[PET-OMAD-S (machine-learned potential)] Mg2CdZn2O5 in R3m, rhombohedral, +3% strain applied along the [0001] axis: volume = 12.8 Å³/atom
[PET-OMAD-S+D3(BJ) (machine-learned potential)] TiO2 in P3121, -2% biaxial strain in the (0001) plane: volume = 16.1 Å³/atom; vs expt.: unstrained TiO2 (P42/mnm): volume = 10.39 Å³/atom (diffraction)